crystal  space group  system  theory  remark  result  experiment
Ge2Ga2Se5  P-3m1  -  PET-MAD-S 1.6 (machine-learned potential)  doubtful: it includes the strain energy of another functional's geometry  enthalpy of formation -0.36 eV atom⁻¹  -
trigonal elemental selenium  -  +1.6% (10-10) biaxial strain  DFT-LDA  -  theoretical bandgap 0.22 eV  unstrained Se (hexagonal selenium, P3121): band gap 1.8 eV (quoted experimental value)
BaTiTe2H2  Pmm2  -  GLLB-SC  doubtful  me* 0.72 mₑ  -
RbClF2  R-3m  -  PBEsol+D3  -  theoretical Eg^dir 3.554 eV  -
tetragonal Ba2RuTaO6  P4/mmm, no. 123  -  AM05  -  mean density of states in a window of roughly ±0.2 eV centred on EF 0.327 states/eV per atom; spin polarization near EF -21.04 %; highest spin magnetic moment among all atomic sites 0.676 μ_B  -
NaCl-type stannous sulfide  -  under biaxial strain of +2% in the (001) plane, other dimensions fixed  DFT (PBEsol)  -  lowest optical phonon frequency at Γ (imaginary shown as negative) -40.14 1/cm  -
rhombohedral ordered PbS0.5Se0.5  R-3m, no. 166  -  DFT (PBEsol)  -  theoretical bandgap 0.16 eV  PbS0.5Se0.5 (alloy, Fm-3m): band gap 0.33 eV (300 K)
monoclinic PtCu3Sn4  P2/m, no. 10  -2% (010) biaxial strain  DFT-LDA  -  average in-plane stress (tensile positive) -3.365 GPa  -
rock-salt NbC  Fm-3m  -  revPBE  -  C44 164.1 GPa; Poisson's ratio νH in the Hill approximation 0.227; longitudinal wave speed cL in a polycrystal 8.589 km s⁻¹; isotropic aggregate VS 5.104 km s⁻¹; θD from elastic constants 747.7 K  C44 150 GPa (rock salt, single crystal), Poisson's ratio 0.21 (fcc), Debye temperature 790 K (calorimetric, T³ term of the low-temperature heat capacity)
hexagonal lanthanum trichloride  -  under biaxial strain of +3.6% in the (0001) plane, other dimensions fixed  DFT (PBE)  -  mean NN distance 2.964 Å; shortest Cl nearest-neighbour distance 2.964 Å; distance from Cl to its farthest first-shell neighbor 3.610 Å  -
TiSnS4  P-3m1  -1.2% biaxial strain in the (0001) plane  PBE+D3(BJ)  -  lowest optical phonon frequency at Γ (imaginary shown as negative) 34.70 1/cm  -
CdSiMoO6  P312  -  PET-MAD-S 1.6 (machine-learned potential)  -  GH 55.75 GPa; E_Hill 148.6 GPa; C11 321.0 GPa; C12 170.6 GPa; C13 79.70 GPa; C33 158.6 GPa  -
tetragonal Hf3WCN3  P4mm, no. 99  -  rSCAN  doubtful  mean density of states in a window of roughly ±0.2 eV centred on EF 0.370 states/eV per atom  -
orthorhombic ordered Ba0.5Sr0.5TiO3  Pmm2, no. 25  -  DFT (PBEsol)  -  me* 0.57 mₑ  -
monoclinic ScBN2  Cm, no. 8  +2.4% (100) biaxial strain  DFT (PBEsol)  -  cell length a 23.79 Å; b-axis length 2.874 Å; c-axis length 4.578 Å; density 3.562 g/cc; mean NN distance 1.712 Å; shortest N nearest-neighbour distance 1.415 Å  -
Mg3Y2As4  P-43m  -  mBJ  -  me* 0.50 mₑ  -
LuNaSSe  I41md  +1% uniaxial strain along [110]  PET-MAD-S 1.6 (machine-learned potential)  -  E_strain 0.689 meV/atom; tension-positive uniaxial stress 0.960 GPa  -
rhombohedral Na2SbNbO6  R-3, no. 148  -  DFT (PBE)  -  directionally averaged hole effective mass (harmonic mean) 2.596 mₑ  -
tetragonal LuScTa2O8  I-4, no. 82  -  DFT (PBE)  -  me* 2.72 mₑ  -
InGa2As2Sb  P3m1  -  DFT (PBEsol)  -  enthalpy of formation -0.14 eV atom⁻¹  -
monoclinic PbSi5C5Sn  Cm, no. 8  -  DFT (PBE)  -  volume 15.2 Å^3/atom  -
cubic K3Bi  Fm-3m  -  PBE+D3(BJ)  -  volume 37.9 Å^3/atom  K3Bi (P63/mmc): volume 45.17 Å³/atom (diffraction)
monoclinic SnSi5  C2/m, no. 12  -  PET-OMat-S (machine-learned potential)  -  lowest optical phonon frequency at Γ (imaginary shown as negative) 61.76 1/cm  -
SbAlP2  R3m  -  DFT (PBEsol)  doubtful  mean density of states in a window of roughly ±0.2 eV centred on EF 0.104 states/eV per atom  -
orthorhombic ordered Zr0.375Ti0.625Si  Pmm2, no. 25  2 GPa  WC  -  theoretical bandgap 0.00 eV  -
orthorhombic zirconium dialuminide  Fddd, no. 70  -  rSCAN  -  mean density of states in a window of roughly ±0.2 eV centred on EF 0.747 states/eV per atom  -
orthorhombic Pb5Ti3Mn2O15  Pmm2, no. 25  -  PBE+U  -  highest spin magnetic moment among all atomic sites 3.240 μ_B  -
plumbous oxide  -  sheet, uniaxial ΔL/L0 = +6% along the in-plane direction orthogonal to a shortest lattice vector  DFT-LDA  -  theoretical Eg^dir 2.808 eV  -
trigonal ordered In0.25Ga0.75Se  P3m1, no. 156  +2.4% [11-20] uniaxial strain  r²SCAN+rVV10  without LO-TO splitting  maximum zone-center phonon frequency (no LO-TO splitting) 300 1/cm  -
orthorhombic iodine(III) fluoride  Cmc2_1, no. 36  +1.5% shear, axes [001] and [010]  PET-OMat-S+D3(BJ) (machine-learned potential)  -  E_strain 0.132 meV/atom; shear stress 0.135 GPa  -
hexagonal LuFe6GaGe5  P-6m2, no. 187  -  DFT (PBE)  -  cell length a 5.038 Å; c-axis length 8.175 Å  -
TiNiGe  F-43m  on the lattice of TiNiSn  DFT (PBEsol)  -  net magnetic moment μ 0.00 Bohr magnetons per atom  -